Calculated properties

Q: What does HSE06 give for Sc2Pd2Pb (P4/mbm)?
A: The volume is 20 Å³ per atom.

Q: What does HSE06 give for tetragonal rubidium uranate (I4/mmm, tetragonal)?
A: The volume is 19 Å³ per atom.

Task: estimate the PBEsol result for BaLa2Se3 (P-3m1).
Answer: volume 29 Å³ per atom

Task: estimate the r²SCAN+rVV10 result for indium monotelluride-II.
Answer: volume 30 Å³ per atom
Experimentally, it has a volume of 29.22 Å³/atom (diffraction).